| compound | symmetry | case | method | remark | result | lab value |
|---|---|---|---|---|---|---|
| In4Al4As3Sb5 | Cm, no. 8 | neutral interstitial In, 32 atoms/cell | HSE06 | - | calculated largest gap near E_F 0.385 eV; calculated energy of the lowest unoccupied state relative to the highest occupied state 0.000 eV | - |
| alpha-Mg3N2 | - | Pt on the Mg site, substituted fraction x = 1/24 | DSH | - | calculated largest gap near E_F 2.410 eV; calculated energy of the lowest unoccupied state relative to the highest occupied state 2.410 eV | undoped Mg3N2 (anti-bixbyite, Ia-3): band gap 2.8 eV |
| cubic SrTiO3 | Pm-3m | neutral Li interstitial, 40-atom cell | SCAN+rVV10 | doubtful: the cell's symmetry or starting geometry may have kept it from a lower structure | calculated largest gap near E_F 2.431 eV; calculated energy of the lowest unoccupied state relative to the highest occupied state 0.000 eV | undoped SrTiO3 (perovskite, Pm-3m): band gap 3.25 eV (indirect) |
| potassium thallium oxide KTlO2 | R-3m, no. 166 | - | PBEsol | - | calculated largest gap near E_F 0.963 eV; calculated energy of the lowest unoccupied state relative to the highest occupied state 0.963 eV | - |
| monoclinic double perovskite Sr2CaMoO6 | - | - | HSEsol | - | calculated largest gap near E_F 3.744 eV; calculated energy of the lowest unoccupied state relative to the highest occupied state 3.744 eV | optical gap 2.7 eV (at room temperature, from the onset of optical absorption) |
| rock-salt AgBr | Fm-3m | I substituting for Br, 1 in 16 | GFN1-xTB (tight binding) | - | calculated largest gap near E_F 1.740 eV; calculated energy of the lowest unoccupied state relative to the highest occupied state 1.740 eV | undoped AgBr (Fm-3m): band gap 2.81 eV (approximate) |
| ZnTe | F-43m | Pt substituting for Zn, 1 in 16 | r²SCAN+rVV10 | doubtful: the moment doesn't fit the electron count, so bands are partly filled on this k-mesh | calculated largest gap near E_F 1.123 eV; calculated energy of the lowest unoccupied state relative to the highest occupied state 0.000 eV | undoped ZnTe (sphalerite, F-43m): band gap 2.25 eV (at Γ) |
| monoclinic ZnWO4 | - | Re on the Zn site, substituted fraction x = 1/4 | PBEsol | - | calculated largest gap near E_F 2.007 eV; calculated energy of the lowest unoccupied state relative to the highest occupied state 0.000 eV | - |
| niobium cobalt telluride NbCoTe2 | P3m1, no. 156 | neutral missing Te atom (4-fold site), 36 atoms/cell | HSE06 | - | calculated largest gap near E_F 0.857 eV; calculated energy of the lowest unoccupied state relative to the highest occupied state 0.857 eV | - |
| cubic CdO2 | Pa-3 | - | DSH | - | calculated largest gap near E_F 4.158 eV; calculated energy of the lowest unoccupied state relative to the highest occupied state 4.158 eV | - |
| Ca2VO3 | Immm | neutral V-on-Ca antisite, 36-atom cell | HSE06 | - | calculated largest gap near E_F 3.357 eV; calculated energy of the lowest unoccupied state relative to the highest occupied state 3.357 eV; total magnetic moment per cell 3 Bohr magnetons; maximum local spin moment 2.418 Bohr magnetons | - |
| beta-Sr2SiO4 | P21/c | Na substituting for Sr (8-fold site), 1 in 8 | r2SCAN | - | calculated largest gap near E_F 4.493 eV; calculated energy of the lowest unoccupied state relative to the highest occupied state 0.632 eV | - |
| chalcopyrite AgAlS2 | - | Na on the Al site, substituted fraction x = 1/8 | HISS | - | calculated largest gap near E_F 2.455 eV; calculated energy of the lowest unoccupied state relative to the highest occupied state 0.716 eV; total magnetic moment per cell 2 Bohr magnetons; maximum local spin moment 0.249 Bohr magnetons | undoped AgAlS2 (I-42d): band gap 3.13 eV (single crystal, room-temperature gap) |
| HP2-SiS2 | P21/c | - | GW (G₀W₀@HSE06) | - | calculated largest gap near E_F 4.465 eV; calculated energy of the lowest unoccupied state relative to the highest occupied state 4.465 eV | - |
| Cd3Zn3S4Te2 | P3m1, no. 156 | - | HSE06 | - | calculated largest gap near E_F 1.345 eV; calculated energy of the lowest unoccupied state relative to the highest occupied state 1.345 eV | - |
| strontium tin oxide Sr2SnO4 | P42/ncm, no. 138 | Ta on the Sn site, substituted fraction x = 1/4 | r²SCAN+rVV10 | - | calculated largest gap near E_F 3.657 eV; calculated energy of the lowest unoccupied state relative to the highest occupied state 0.000 eV | undoped Sr2SnO4 (Cmce): optical gap 4.6 eV (roughly, at an unstated temperature, by optical absorption) |
| Al5P2Sb3 | Imm2, no. 44 | neutral Sb-on-Al antisite (next to 1 P and 3 Sb), 30 atoms/cell | HISS+SOC | - | calculated largest gap near E_F 0.430 eV; calculated energy of the lowest unoccupied state relative to the highest occupied state 0.430 eV | - |
| CuSiO3 | Pmma, no. 51 | vanadium on the Si site, substituted fraction x = 1/8 | HSE06 | not the ground state; doubtful | calculated largest gap near E_F 2.471 eV | undoped CuSiO3 (dehydrated dioptase, R-3): band gap 3.52 eV (powder, 300 K, UV-VIS reflectance) |
| cadmium mercury zinc telluride CdHg3ZnTe5 | R3m, no. 160 | - | CAM-B3LYP | - | calculated largest gap near E_F 2.545 eV; calculated energy of the lowest unoccupied state relative to the highest occupied state 2.545 eV | - |
| chalcopyrite MgGeAs2 | - | Pd on the Ge site, substituted fraction x = 1/8 | SCAN+rVV10 | - | calculated largest gap near E_F 0.424 eV; calculated energy of the lowest unoccupied state relative to the highest occupied state 0.000 eV | - |
| yttrium scandium indium nitride YSc3In2N6 | C2, no. 5 | Hg on the In site (site 1 of 2), Hg doping level: 16.7% | HSE06 | doubtful: differences from other cells or methods may come from unequal k-meshes, smearings or other settings | calculated largest gap near E_F 1.530 eV; calculated energy of the lowest unoccupied state relative to the highest occupied state 0.000 eV; total magnetic moment per cell 1 Bohr magnetons; maximum local spin moment 0.123 Bohr magnetons | - |
| InGa3As2Sb2 | C2, no. 5 | Ti on the In site, substituted fraction x = 1/4 | r²SCAN+rVV10 | - | calculated largest gap near E_F 0.455 eV; calculated energy of the lowest unoccupied state relative to the highest occupied state 0.455 eV | - |
| GaAlPSb | P-4m2, no. 115 | Si on the P site (next to 4 Al), substituted fraction x = 1/8 | LDA | - | calculated largest gap near E_F 0.400 eV; calculated energy of the lowest unoccupied state relative to the highest occupied state 0.000 eV | - |
| BaSr3S4 | P4/mmm | neutral Sr vacancy (site 2 of 2), 32-atom cell | HSE06 | - | calculated largest gap near E_F 3.125 eV; calculated energy of the lowest unoccupied state relative to the highest occupied state 0.000 eV; total magnetic moment per cell 2 Bohr magnetons; maximum local spin moment 0.387 Bohr magnetons | - |
| Ba2ZrGeO6 | Fm-3m | Ga substituting for Ge, 1 in 4 | TM | - | calculated largest gap near E_F 4.126 eV; calculated energy of the lowest unoccupied state relative to the highest occupied state 0.000 eV | - |
| yttrium indium oxide YInO3 | P63cm, no. 185 | C on the O site (site 3 of 4), substituted fraction x = 1/18 | rMS-RPBEl | - | calculated largest gap near E_F 1.296 eV; calculated energy of the lowest unoccupied state relative to the highest occupied state 1.296 eV | undoped YInO3 (P63cm): band gap 3.8 eV (powder, diffuse reflectance edge) |
| Ga3Al3PAs5 | Pmm2, no. 25 | Si on the Ga site (next to 3 As and 1 P), substituted fraction x = 1/6 | LDA | - | calculated largest gap near E_F 0.991 eV; calculated energy of the lowest unoccupied state relative to the highest occupied state 0.000 eV | - |
| yttrium tantalum niobium oxide Y2TaNbO8 | Cm, no. 8 | Mo on the Ta site, substituted fraction x = 1/4 | HSE06 | - | calculated largest gap near E_F 2.197 eV; calculated energy of the lowest unoccupied state relative to the highest occupied state 2.066 eV; total magnetic moment per cell 1 Bohr magnetons | - |
| cadmium antimonide CdSb2 | I4122, no. 98 | neutral interstitial Cd, 24 atoms/cell | HSE06 | - | calculated largest gap near E_F 0.256 eV; calculated energy of the lowest unoccupied state relative to the highest occupied state 0.000 eV | - |
| aluminum tin telluride Al2SnTe | I-42d, no. 122 | - | HSE06 | - | calculated largest gap near E_F 1.654 eV; calculated energy of the lowest unoccupied state relative to the highest occupied state 1.654 eV | - |
| Cd3S2Se | Immm, no. 71 | neutral missing Cd atom (site 1 of 2), 30 atoms/cell | HSE06 | - | calculated largest gap near E_F 1.013 eV; calculated energy of the lowest unoccupied state relative to the highest occupied state 0.000 eV | - |
| akimotoite (MgSiO3) | R-3, no. 148 | Br on the O site, Br doping level: 16.7% | DD-PBE0 | - | calculated largest gap near E_F 2.947 eV; calculated energy of the lowest unoccupied state relative to the highest occupied state 2.947 eV; total magnetic moment per cell 1 Bohr magnetons; maximum local spin moment 0.277 Bohr magnetons | undoped MgSiO3 (enstatite, Pbca): band gap 8.8 eV (300 K, normal-incidence specular reflectance) |